formula	symmetry	case	method	remark	result	measured
cubic HfO2	Fm-3m	-	DFT (PBEsol)	-	V/N 10.7 A^3/atom	volume = 11.15 Å³/atom (diffraction)
ZnCu2	I4/mmm	-1% biaxial strain in the (001) plane	DFT (PBE)	-	unit-cell parameter a 2.909 Å; unit-cell edge length c 8.992 Å; crystal density 8.402 g/cm3; avg. NN distance rNN 2.536 Å; minimum first-shell distance around Zn 2.554 Å; maximum distance from Zn to its first-shell neighbors 2.554 Å	-
HfZr3O8	Pmm2	+2.4% biaxial strain in the (100) plane, other dimensions held	DFT (PBEsol)	-	energy relative to the unstrained structure 14.09 meV/atom; avg. in-plane stress (+ = tension) 8.396 GPa	-
Au4InGa	C2	-	DFT (PBE)	-	V/N 19.3 A^3/atom	-
alpha-Zr	P63/mmc	+3% biaxial strain in the (10-10) plane, other dimensions held	PET-OMat-S (machine-learned potential)	-	energy relative to the unstrained structure 25.75 meV/atom; avg. in-plane stress (+ = tension) 5.642 GPa	-
ZrSiS	P4/nmm	+1% biaxial strain in the (001) plane	DFT-LDA	-	energy relative to the unstrained structure 2.718 meV/atom; avg. in-plane stress (+ = tension) 2.836 GPa	-
cristobalite-like BPO4	-	-	DFT (PBEsol)	without LO-TO splitting	highest phonon wavenumber at q = 0 (without LO–TO splitting) 1099 cm⁻¹	-
double perovskite Ba2InTaO6	-	-	LAK	-	V/N 14.7 A^3/atom	-